formula & symmetry & case & functional & remark & result & experiment \\
\hline
Co5Si & Amm2 & - & r2SCAN & - & volume per atom 11 A^3/atom & - \\
Ag4CuAu3P4 & I-42m & - & PBEsol & - & ΔEf 0.2 eV/atom & - \\
Ti2NbMg & P4/mmm & - & PBEsol & - & computed Eg 0.0 eV & - \\
La2Pd2PBiO2 & P4mm & at 2.5 GPa & r2SCAN & - & N(E) within ~0.2 eV of EF 0.447 states/eV per atom & - \\
LaFBr2 & P6_3/mmc & ε_[11-20] = -1.5%, uniaxial & HSE06+D3 & - & computed minimum direct band gap 5.111 eV; strain energy 1.498 meV atom⁻¹; uniaxial stress (tension positive) -1.121 GPa & - \\
Hf3SnSe6Te2 & P2/m & - & rVV10 & - & volume per atom 28 A^3/atom & - \\
rutile ruthenium dioxide & - & - & LDA & - & volume per atom 10 A^3/atom & volume 10.46 Å³/atom (diffraction) \\
ZnGaAlS2O2 & C2 & +2% biaxial strain in the (001) plane & LDA & - & computed Eg 1.1 eV & - \\
AgSbO2 & C2/c & - & r2SCAN & - & conduction-band effective mass 0.68 m_e & - \\
Ta3Nb3As3Sb2P & C2 & under an applied pressure of 4 GPa & LDA & - & computed Eg 0.0 eV & - \\
Na2GeBrCl3 & Amm2 & - & LDA & - & conduction-band effective mass 0.58 m_e & - \\
ordered TaW0.5Mo0.5 & F-43m & - & LDA & - & N(E) within ~0.2 eV of EF 0.653 states/eV per atom; mean Fermi velocity ⟨vF⟩ 7.292 10⁵ m/s & - \\
CsInS2 & R-3m & - & PET-MAD-S 1.6 (machine-learned potential) & - & volume per atom 27 A^3/atom & - \\
GaBP2 & P3m1 & under biaxial strain of +2.4% in the (10-10) plane, other dimensions fixed & HSE06 & - & computed minimum direct band gap 1.698 eV & - \\
HfInZn & P4/nmm & - & PBEsol & without LO-TO splitting & top zone-centre optical mode 156 cm^-1 & - \\
Al2In2BiAsSb2 & Fmm2 & - & HISS & - & computed minimum direct band gap 1.131 eV; orientationally averaged effective hole mass (harmonic average) 0.142 m_e & - \\
ordered Sr0.5Ca0.5N2 & C2 & +2% uniaxial deformation along [010], cell otherwise fixed & PBEsol & - & N(E) within ~0.2 eV of EF 0.439 states/eV per atom; strain energy 1.852 meV atom⁻¹; uniaxial stress (tension positive) 2.002 GPa & - \\
spinel hafnium(IV) nitride & - & - & r2SCAN & - & density 10.63 g/cc; average nearest-neighbor distance ⟨dNN⟩ 2.111 angstrom; lattice parameter a 9.042 angstrom; Hf–neighbour distance averaged over the 4 closest atoms 2.155 angstrom & Hf3N4 (cubic (c-Hf3N4), I-43d): density 13.06 g/cm³ \\
NbNiGe & P6_3mc & lattice fixed to that of ZrNiGe & PBEsol & - & N(E) within ~0.2 eV of EF 0.765 states/eV per atom; orientationally averaged unscreened plasma frequency 2.226 eV; in-plane Drude plasma frequency 1.226 eV; ħω_p,c 3.443 eV; directionally averaged resistivity–mean free path product 22.32 10⁻¹⁶ Ω m²; product of resistivity and electron mean free path in the ab plane 71.12 10⁻¹⁶ Ω m² & - \\
Al & Fm-3m & - & LAK & - & volume per atom 16 A^3/atom & volume 16.41 Å³/atom (diffraction) \\
Ag3Tl3Te4Se2 & C2/m & - & HSE06 & doubtful: the reference from which the result counts may be unsound & E_mix (ref. AgTlSe2 and AgTlTe2, both R-3m) 5.518 meV atom⁻¹ & - \\
K3Sc2AlSb3H3 & R3 & - & PET-MAD-S 1.6+D3(BJ) (machine-learned potential) & - & volume per atom 27 A^3/atom & - \\
Ag2AlAsS4 & P1 & +2.4% biaxial strain in the (001) plane, other dimensions held & HISS & doubtful: the cells may differ in a second way, such as a distortion that only some of them made, so their differences needn't come from the stated change & computed Eg 2.9 eV & - \\
MgLaNi2Si2 & P-3m1 & - & PBEsol & - & volume per atom 17 A^3/atom & - \\